Computed values

Pb2SSe (space group R-3m), Se_{Pb}[0] defect, periodic cell with 28 atoms by HSE06@PBE -> calculated largest gap near EF 0.882 eV, calculated energy gap between occupied and unoccupied states 0.882 eV; vs expt.: undoped PbS0.5Se0.5 (alloy, Fm-3m): band gap 0.33 eV (300 K)
TaVO5 (space group Pnma), Sn_{Ta} defect, 1-in-4 replacement by SCAN -> calculated largest gap near EF 2.468 eV, calculated energy gap between occupied and unoccupied states 0.000 eV
alpha-calcium difluoride, O_{F} defect, 1-in-32 replacement by PBE+D3 -> calculated largest gap near EF 5.928 eV, calculated energy gap between occupied and unoccupied states 0.000 eV; vs expt.: undoped CaF2 (Fm-3m): band gap 12.0 eV
InGaSe2, free-standing 2D crystal by PBE0@PBE -> calculated largest gap near EF 2.921 eV, calculated energy gap between occupied and unoccupied states 2.921 eV
GeSi5N8 (space group Pm), Ge_{Si}[0] defect (site 2 of 5), periodic cell with 28 atoms by GGA-PBEsol -> calculated largest gap near EF 3.916 eV, calculated energy gap between occupied and unoccupied states 3.916 eV
titania (space group Imma), N_{O} defect (site 1 of 2), +3% equibiaxial strain parallel to (100), N doping level 2.78% by HSE03 (remark: doubtful) -> calculated largest gap near EF 2.058 eV; vs expt.: undoped TiO2 (phase not stated): band gap 3.2 eV (bulk)
InAl2N3 (space group P3m1) by GGA-PBEsol -> calculated largest gap near EF 1.161 eV, calculated energy gap between occupied and unoccupied states 1.161 eV
gahnite (zinc aluminate) by HSE -> calculated largest gap near EF 5.937 eV, calculated energy gap between occupied and unoccupied states 5.937 eV
Zn5S2Se2Te (space group I-4m2) by GGA-PBEsol -> calculated largest gap near EF 1.093 eV, calculated energy gap between occupied and unoccupied states 1.093 eV
dichromium trisulfide (space group R-3) by HSE -> calculated largest gap near EF 1.274 eV, calculated energy gap between occupied and unoccupied states 1.274 eV, largest local magnetic moment (spin contribution) 2.607 μB; vs expt.: band gap 0.98 eV (powder, UV-Vis absorption), ordered moment 1.36 μB (β, for Cr, 4.2 K, Cr II site)
BaHgO2 (space group R-3m) by HSE06@PBE -> calculated largest gap near EF 4.045 eV, calculated energy gap between occupied and unoccupied states 4.045 eV
Al3PAsSb (space group P3m1) by r²SCAN -> calculated largest gap near EF 0.801 eV, calculated energy gap between occupied and unoccupied states 0.801 eV
MgZn3S2Se2 (space group P3m1), V_{S}[0] defect (next to 3 Mg and 1 Zn), periodic cell with 32 atoms by SCAN -> calculated largest gap near EF 1.849 eV, calculated energy gap between occupied and unoccupied states 1.849 eV
indium(II) selenide, free-standing 2D crystal by HSE -> calculated largest gap near EF 2.209 eV, calculated energy gap between occupied and unoccupied states 2.209 eV
Na6MnTe4 (space group P63mc), Sb substituting for Te (7-fold site), 12.5% Sb by HSEsol -> calculated largest gap near EF 1.277 eV, calculated energy gap between occupied and unoccupied states 0.469 eV, net spin magnetic moment per cell 9 μB, largest local magnetic moment (spin contribution) 4.380 μB
1T-tin(IV) selenide (space group P-3m1) by PBE0@PBE -> calculated largest gap near EF 1.749 eV, calculated energy gap between occupied and unoccupied states 1.749 eV; vs expt.: band gap 1.0 eV (CdI2 type (C6), indirect)
HfSiC2 (space group R3m) by r²SCAN -> calculated largest gap near EF 1.581 eV, calculated energy gap between occupied and unoccupied states 1.581 eV
MgHgTe2 (space group R3m) by LAK -> calculated largest gap near EF 0.624 eV, calculated energy gap between occupied and unoccupied states 0.624 eV
Mg3ZnO4 (space group Cmmm) by GGA-PBEsol -> calculated largest gap near EF 3.315 eV, calculated energy gap between occupied and unoccupied states 3.315 eV
2H-molybdenum(IV) sulfide, V_{S}[0] defect, biaxially strained by +0.75% in the (0001) plane, cell of 24 atoms by HSE06@PBE -> calculated largest gap near EF 0.693 eV, calculated energy gap between occupied and unoccupied states 0.693 eV
GeSi5 (space group P3m1) by HSE06@PBE -> calculated largest gap near EF 0.936 eV, calculated energy gap between occupied and unoccupied states 0.936 eV
zirconium orthosilicate (space group I41/amd) by HSE06@PBE -> calculated largest gap near EF 6.976 eV, calculated energy gap between occupied and unoccupied states 6.976 eV; vs expt.: band gap 6.5 eV (body-centred tetragonal, approximate experimental value)
InAlSb2 (space group P3m1), Zn_{In} defect, 11.1% Zn substitution by GGA-PBEsol -> calculated largest gap near EF 0.484 eV, calculated energy gap between occupied and unoccupied states 0.000 eV
rock-salt AgBr (space group Fm-3m), neutral Ag vacancy, 32-atom cell by GGA-PBE -> calculated largest gap near EF 0.828 eV, calculated energy gap between occupied and unoccupied states 0.000 eV; vs expt.: undoped AgBr (Fm-3m): band gap 2.81 eV
Tl3Al3Se5Te (space group Cm) by DFT-LDA -> calculated largest gap near EF 0.451 eV, calculated energy gap between occupied and unoccupied states 0.451 eV
Ge3Si3N8 (space group R3), V_{N}[0] defect (next to 3 Si), periodic cell with 28 atoms by DFT-LDA -> calculated largest gap near EF 1.659 eV, calculated energy gap between occupied and unoccupied states 0.000 eV
Li2TaNbO6 (space group R3), V_{Ta}[0] defect, periodic cell with 40 atoms by GGA-PBEsol -> calculated largest gap near EF 2.139 eV, calculated energy gap between occupied and unoccupied states 0.000 eV
Cs5RbCl6 (space group P-3m1), S_{Cl} defect (site 3 of 3), 1-in-18 replacement by GGA-PBE -> calculated largest gap near EF 3.755 eV, calculated energy gap between occupied and unoccupied states 0.000 eV
NiAs-type magnesium sulphide by mBJ -> calculated largest gap near EF 4.627 eV, calculated energy gap between occupied and unoccupied states 4.627 eV
KBiS2 (space group R-3m), neutral S vacancy, 28-atom cell by r2SCANh -> calculated largest gap near EF 1.868 eV, calculated energy gap between occupied and unoccupied states 1.868 eV; vs expt.: undoped KBiS2 (R-3m): band gap 1.55 eV (powder, diffuse reflectance)
InYAl2N4 (space group P3m1) by B3LYP -> calculated largest gap near EF 3.023 eV, calculated energy gap between occupied and unoccupied states 3.023 eV
SnSSe (space group Cm), P_{Se} defect (site 4 of 4), 1-in-8 replacement by r2SCAN+D3(BJ) -> calculated largest gap near EF 0.522 eV, calculated energy gap between occupied and unoccupied states 0.000 eV; vs expt.: SnSSe (alloy, P-3m1): band gap 1.59 eV (nanostructure, diffuse reflectance)